Calculated properties

Within DFT-PBE, ZnSe (space group I-4m2) (on the lattice of MnSe) is found to have a bulk elastic modulus of 48 GPa. As measured, unstrained ZnSe (zincblende, F-43m) has a bulk modulus of 62.4 GPa. La2MnSnO6 (space group C2/m) was studied in DFT-PBEsol, where its net magnetic moment μ equals 0.50 μB per atom. zinc monoxide (space group F$\bar{4}$3m, cubic) was studied in DFT-PBE, where its V/N equals 12.5 A^3/atom. Measurements on ZnO (P63mc) find a volume of 11.90 Å³/atom (298 K, diffraction). Within MACE-MPA-0 (machine-learned potential), Ti4In2NO (space group P-3m1) is found to have an elastic modulus C$_{44}$ of 69.29 GPa. Al7As4Sb3 (space group R3m) was studied in MACE-MPA-0+D3(BJ) (machine-learned potential), where its ΔE$_f$ equals -0.25 eV per atom. Within DFT-HSE06, a nanosheet of CrNiBr$_6$ (remark: doubtful: this k-mesh is coarse for a metal) is found to have a WF of 7.05 eV. SrZnSn$_2$O$_6$ (space group P4/mmm, tetragonal) was studied in DFT-r2SCAN (remark: doubtful), where its hole effective mass (harmonic mean over directions) equals 1.221 m0. TiMoS$_2$Te$_2$ (space group P3m1, trigonal) was studied in DFT (LDA) (remark: doubtful: it includes the strain energy of another functional's geometry), where its ΔE$_f$ equals -0.81 eV per atom.